| compound | symmetry | case | measured | method | remark | result |
|---|---|---|---|---|---|---|
| Na5 O4 Tl1 | Pmmn | - | - | r2SCAN | the crystal is unstable | energy cost of O2 loss 3.37 eV per molecule |
| cubic double perovskite Cs2AgInBr6 | - | - | optical gap 2.36 eV (powder, diffuse reflectance) | HSE06 | - | calculated Eg (direct) 1.34 eV |
| As2 Ni1 Zr2 | P63/mmc | - | - | r2SCAN+rVV10 | - | ρ 7.48 g/cm³; ΔE vs. competing phases -31 meV/atom; E_coh 5.76 eV per atom; density of states at the Fermi energy 0.16 per eV per atom |
| Cs2FeF6 | I4/mmm | - | - | r2SCAN | - | magnetic moment 0.4 μ_B/atom |
| Rb2K5Br7 | Immm | - | - | r2SCAN | - | ρ 2.72 g/cm³; ΔE vs. competing phases 33 meV/atom; E_coh 3.03 eV per atom |
| CoFeCrO4 | Imma | - | - | r2SCAN+U | - | size of the bipolar splitting 0.44 eV |
| As1 Ga1 Te2 Zn2 | Pmn21 | - | - | r2SCAN+rVV10 | - | magnetic moment 0.0 μ_B/atom |
| Fe3Ni4As4 | C2/m | - | - | r2SCAN | - | formation energy per atom -0.2 eV per atom |
| Sr49 Zn26 | P2/m | spin-restricted | - | r2SCAN | - | formation energy per atom -0.1 eV per atom |
| Bi1 Rh1 S1 Se2 | Pnma | - | - | r2SCAN+rVV10 | - | V/N 22 A^3/atom |
| Ti4Fe2Ge3 | Amm2 | - | - | PBE | - | formation energy per atom -0.5 eV per atom |
| Nb1 O6 Ra2 Sc1 | Cmm2 | - | - | r2SCAN | - | ρ 7.77 g/cm³; ΔE vs. competing phases 24 meV/atom; E_coh 6.35 eV per atom |
| Cl3 Tc1 | P-62m | - | - | r2SCAN+rVV10 | - | ρ 3.65 g/cm³; ΔE vs. competing phases 43 meV/atom; E_coh 3.59 eV per atom |
| In2 Nb1 Sc1 | P4/mmm | - | - | r2SCAN | - | shear modulus 54 GPa; elastic modulus 138 GPa |
| Cs2RhH5 | Fmm2 | - | - | r2SCAN | - | formation energy per atom -0.2 eV per atom |
| As1 Cl7 | P21/m | - | - | r2SCAN+D4 | - | ρ 2.05 g/cm³; ΔE vs. competing phases 44 meV/atom |
| Sr2CoO3F | C2221 | - | Sr2CoO3F (alloy, I4/mmm): ordered moment 3.18 μB (for Co, 3 K, neutron powder diffraction) | r2SCAN | - | maximum local magnetic moment 2.64 μ_B; saturation magnetization 0.00 T; ferromagnetic stabilization energy relative to the lowest competing magnetic order -118 meV per magnetic atom |
| H4 Sn1 | P-3m1 | - | - | rev-vdW-DF2 | - | formation energy per atom 0.1 eV per atom |
| Ir1 O4 V1 | P-421m | - | - | r2SCAN | - | V/N 10 A^3/atom |
| F6 Fe1 Li3 | R-3 | - | - | r2SCAN+rVV10 | - | V/N 10 A^3/atom |
| K2NiF4-type Ca2GeO4 | - | - | - | the RPA on formation and cohesion (on PBEsol's orbitals) | - | atomisation energy per atom within the random phase approximation (RPA) 5.02 eV per atom; RPA formation energy -2.69 eV per atom |
| Li8Pb3 | R-3m | - | volume 19.03 Å³/atom (diffraction) | PBE | - | V/N 19 A^3/atom |
| HgPdI3 | P-1 | - | - | vdW-DF3-opt2 | - | V/N 34 A^3/atom |
| Cl6 Cr1 Nb1 Tl2 | C2/m | - | - | r2SCAN | - | magnetic moment 0.0 μ_B/atom |
| Cs5 S4 Sb1 | Cm | - | - | r2SCAN+rVV10 | - | magnetic moment 0.0 μ_B/atom |
| Co3 Mn1 N1 | Pm-3m | transition: Curie | - | PBE linear response, Monte Carlo | - | Curie temperature from linear-response exchange parameters 1001 K |
| B6 Ce1 Cr2 | Immm | - | - | PBE | - | ρ 6.15 g/cm³; ΔE vs. competing phases -34 meV/atom; E_coh 6.19 eV per atom; density of states at the Fermi energy 0.37 per eV per atom |
| As1 Cl5 Mn4 | Imma | - | - | r2SCAN+U+rVV10 | - | formation energy per atom -1.1 eV per atom |
| Be1 Co2 | I4/mcm | - | - | r2SCAN | - | V/N 9 A^3/atom |
| gamma-CsPbI3 | Pnma | - | - | a fit to the RPA's screening (on r2SCAN's bands) | - | range-separation parameter μ 1.07 Å⁻¹ |
| K2 O7 S2 | C2 | - | K2 O7 S2 (C2/c): volume 14.95 Å³/atom (diffraction) | PBE | - | V/N 18 A^3/atom |
| F6 K2 Pd1 Zn1 | Fm-3m | - | - | r2SCAN | - | maximum local magnetic moment 1.39 μ_B; saturation magnetization 0.00 T; ferromagnetic stabilization energy relative to the lowest competing magnetic order -25 meV per magnetic atom |